First-principles data

[PBEsol] MnNiCu2 (space group I4/mmm), substitutional vanadium impurity at the Mn site, 1/9 substitution: density of states within about 0.4 eV of the Fermi energy = 0.538 states/eV per atom, spin polarisation near the Fermi level = -1.81 %, net magnetic moment of the simulation cell (spin only) = 32.41 Bohr magnetons, maximum site-projected spin moment = 3.444 Bohr magnetons
[HISS] ScTe (space group P6_3/mmc), substitutional Ta impurity at the Sc site (Ta_Sc), 1/16 substitution: density of states within about 0.4 eV of the Fermi energy = 0.438 states/eV per atom
[HSE06] BiSb2Au3F18 (space group Immm): computed band gap = 0.00 eV
[r2SCAN] CdZnS2 (space group I-4m2), substitutional Te impurity at the S site (Te_S) (next to 2 Cd and 2 Zn), 1/16 substitution: substitution energy = 1.07 eV
[PBEsol] V2Co2Au (space group P4/mbm), neutral Au vacancy (Vac_Au), 30-atom host supercell, chemical potentials taken from the elemental phases: E_form = 2.27 eV
[HSE06] Ba4SiGe (space group R-3m), (11-20) slab, 11.1 Å thick film: computed band gap = 0.32 eV
[HSE06] NiSiO3 (space group C2/c): lattice parameter along the a axis = 10.01 Å, b-axis length = 8.815 Å, unit cell dimension c = 5.308 Å, density = 4.146 g/cm³, mean nearest-neighbour distance = 1.695 Å, angle between the a and c axes of the conventional cell = 112.7 deg
[r2SCAN+rVV10] Fe4CoGe2 (space group R-3m), neutral Ge vacancy (V_Ge), 28-atom supercell (remark: doubtful): net magnetic moment of the simulation cell (spin only) = 45.91 Bohr magnetons
[HSEsol] Au2In2SnBi (space group R3m): density of states within about 0.2 eV of the Fermi energy = 0.285 states/eV per atom
[r2SCAN] Hf2Zr2CN (space group Cmmm), (100) slab, 15.1 Å thick film: mean nearest-neighbour distance = 2.242 Å, film thickness (nucleus to nucleus) = 14.18 Å, shortest interatomic distance = 2.176 Å
[WC] Sr2PAt (space group R-3m), neutral At-on-Sr antisite (At_Sr), 28-atom supercell: net magnetic moment of the simulation cell (spin only) = 1 Bohr magnetons, maximum site-projected spin moment = 0.183 Bohr magnetons
[AM05] Ti3PdPt2In3 (space group P-6) (remark: doubtful: it includes the strain energy of another functional's geometry): formation energy = -0.53 eV/atom
[HSE06] Al4N2PAs (space group P3m1): density of states within about 0.2 eV of the Fermi energy = 0.019 states/eV per atom
[HSEsol] Pb3Sn2Se2Te3 (space group R3m), (11-20) slab, 4.4 Å thick film: computed direct band gap = 1.715 eV
[r2SCAN+D3(BJ)] W2TiMoS8 (space group Pmm2), neutral H interstitial (H_i), 24-atom supercell: max. displacement of host atoms = 0.044 Å
[PBEsol+U] MgZnPbMnO6 (space group R3): computed band gap = 1.23 eV
[r2SCAN+D3(BJ)] ScIBr (space group P2_1/m), freestanding sheet, 2 layers thick: cleaving energy = 0.23 J/m²
[r2SCAN+SOC] KPdH (space group Cmcm), (100) slab, 13.6 Å thick film: electron affinity (EA) = 2.49 eV
[HSE06+D3(BJ)] CaSb2F12 (space group C2): computed largest Eg near the Fermi energy = 6.615 eV, computed HOMO-LUMO gap = 6.615 eV
[PBEsol] Rb2RuCl4Br2 (space group I4/mmm), (100) slab, 14.2 Å thick film (remark: doubtful): computed band gap = 0.00 eV
[PBEsol] BeZn2TeSe2 (space group Cm): static k value = 10.0
[PBEsol] Cs2CdS2 (space group Ibam), Cl substituting for S, 1 in 12: net magnetic moment of the simulation cell (spin only) = 1 Bohr magnetons, maximum site-projected spin moment = 0.173 Bohr magnetons
[r2SCAN+rVV10] ZrAl2Si (space group I4/mmm), (100) slab, 3.8 Å thick film (remark: doubtful): electron work function = 4.49 eV
[PBEsol] LiF, neutral Li self-interstitial (Li_i), 32-atom supercell: computed largest Eg near the Fermi energy = 7.480 eV, computed HOMO-LUMO gap = 0.876 eV [measured: undoped LiF (Fm-3m): optical gap 12.6 eV (lowest exciton)]